Computed values

Crystal	Space group	System	Theory	Remark	Result	measured
marcasite-type ruthenium diarsenide	Pnnm	-	r2SCAN meta-GGA	-	average volume per atom 16.9 Å³/atom	volume = 16.61 Å³/atom (diffraction)
TiGeSiO6	P2	under biaxial strain of -3% in the (001) plane	DFT (PBEsol)	doubtful	hole conductivity effective mass (directional harmonic mean) 2.515 m0	-
Nb3MoN4	Pmm2	+1.5% uniaxial strain along [010]	optB88-vdW	-	density of states within about 0.2 eV of the Fermi energy 0.289 states/eV per atom	-
Ga3PAs2	Cc	under biaxial strain of +0.75% in the (010) plane	DFT (PBEsol)	-	average electron effective mass 0.05 m0	-
W3MoS4Se4	P-6m2	-	GFN1-xTB (tight binding)	-	average volume per atom 18.0 Å³/atom	-
Sn2GeSiO8	Pm	under biaxial strain of +1.5% in the (001) plane	DFT-LDA	-	average electron effective mass 0.22 m0	-
Ga3AlAs3Sb	Cm	uniaxial [001] strain of +1.6%, laterally clamped	PET-OMat-S (machine-learned potential)	-	ΔE vs. the undeformed cell 2.097 meV/atom; σ (uniaxial, tension positive) 1.673 GPa	-
AlB2-type magnesium diboride	P6/mmm	-	BLYP	without LO-TO splitting	highest optical phonon frequency at Γ 684 1/cm	-
Cs2ClBr	P4mm	-	DFT (PBE)	-	ΔEf -1.91 eV/atom	-
KMnH3	Pm-3m	-	DFT-LDA	-	maximum local spin moment 3.969 μB	-
GeSi3	R3m	+3% biaxial strain in the (0001) plane	DFT (PBE)	-	length of lattice vector a 4.037 Å; c lattice constant 18.99 Å; ρ 2.916 g/cc; mean NN distance 2.404 Å; minimum first-shell coordination distance d_min of Ge 2.438 Å; distance from Ge to its farthest first-shell neighbor 2.461 Å	-
boron arsenide	P63/mmc	-	revPBE	doubtful: it includes the strain energy of another functional's geometry	relative energy vs. the sphalerite-type polymorph 1003 meV/atom	-
SiGe5N8	Pm	+1.5% biaxial strain in (010), no Poisson relaxation	BLYP	doubtful	hole conductivity effective mass (directional harmonic mean) 3.654 m0	-
ZrWGeSi3	Amm2	-	DFT (PBE)	-	computed bandgap 0.00 eV	-
Sn5SiGe6	P3m1	under biaxial strain of +3% in the (11-20) plane	GFN1-xTB (tight binding)	-	ΔE vs. the undeformed cell 16.31 meV/atom; half-trace of the in-plane stress tensor (compression negative) 3.129 GPa	-
beta-silicon nitride	-	relaxed from P63/m	DFT (PBE)	-	static relative permittivity 8.1	static permittivity = 7.9 (β, ceramic, 298 K)